Computed values

LuRu (space group #221) by hybrid DFT (HSE06) → mean atomic volume 18.4 Å³/atom [experimental value: volume 18.45 Å³/atom (diffraction)]
Cu₂Al (space group #63) by DFT (PBEsol) → mean atomic volume 12.2 Å³/atom
Ga4AlN4As (space group R3m) by DFT-LDA (remark: doubtful: it includes the strain energy of another functional's geometry) → formation energy from the elements -0.62 eV/atom
CrSnO₂ (space group #194), -0.75% biaxial strain in the (11-20) plane by DFT (PBEsol) (remark: without LO-TO splitting) → highest optical phonon frequency at Γ 563 1/cm
NbAu₅ (space group #65), -0.8% uniaxial strain along [001] by DFT (r2SCAN) → unit cell dimension a 4.387 Å, lattice constant b 12.13 Å, lattice constant c 3.974 Å, ρ 16.92 g/cm^3, mean nearest-neighbour (NN) spacing 2.808 Å, shortest bond length from Au to its first coordination sphere 2.806 Å
Ba₃Tl₂O₅Se (space group #123) by SevenNet-0 (machine-learned potential) → lowest ω_opt(Γ) (< 0 if imaginary) -88.74 1/cm
ordered Sr₀.₂₅Ba₀.₇₅S (space group #123) by vdW-DF → computed E_gap 2.58 eV
ordered In₀.₂₅Al₀.₇₅P (space group #215), on the lattice of InAl3As4 by DFT (r2SCAN) → mean nearest-neighbour (NN) spacing 2.486 Å, mean distance between the phosphorus site and the 4 closest atoms 2.504 Å